Calculated properties

- monoclinic Al<sub>2</sub>Sc<sub>5</sub>P<sub>7</sub> [C2/m, #12], -1% biaxial strain in the (010) plane: DFT (r2SCAN) volume 17.9 Å³/atom
- orthorhombic NiVHfSi<sub>4</sub> [Cmcm, #63]: DFT-PBE volume 14.2 Å³/atom
- rhombohedral CoLiOSe [R3m, #160], at 3 GPa: DFT-PBEsol volume 11.7 Å³/atom
- trigonal Cu<sub>3</sub>VTi<sub>2</sub> [P3m1, #156], at 6 GPa: DFT (LDA) volume 12.3 Å³/atom
- orthorhombic yttrium(III) fluoride [Immm, #71]: MACE-MPA-0+D3(BJ) (machine-learned potential) volume 15.6 Å³/atom [experiment: YF3 (Pnma): volume 11.95 Å³/atom (diffraction)]
- TiGe [F-43m]: DFT-PBE volume 25.0 Å³/atom
- tetragonal WVN<sub>2</sub> [P4/mmm, #123]: MACE-MPA-0 (machine-learned potential) volume 9.3 Å³/atom
- trigonal Ga<sub>2</sub>InScO<sub>6</sub> [P3m1, #156], -0.5% biaxial strain in the (0001) plane: PET-OMat-S+D3(BJ) (machine-learned potential) volume 11.7 Å³/atom
- cubic zirconium(IV) selenide [Pa-3, #205]: PBE+D3(BJ) volume 23.8 Å³/atom
- rhombohedral AlCu<sub>2</sub>Ni [R-3m, #166]: MACE-MPA-0 (machine-learned potential) volume 12.5 Å³/atom
- zinc-blende SiGe: SevenNet-l3i5 (machine-learned potential) volume 21.9 Å³/atom
- PbCl2 [P42/mnm]: PET-MAD-S 1.6 (machine-learned potential) volume 33.7 Å³/atom [experiment: PbCl2 (Pnma): volume 25.91 Å³/atom (diffraction)]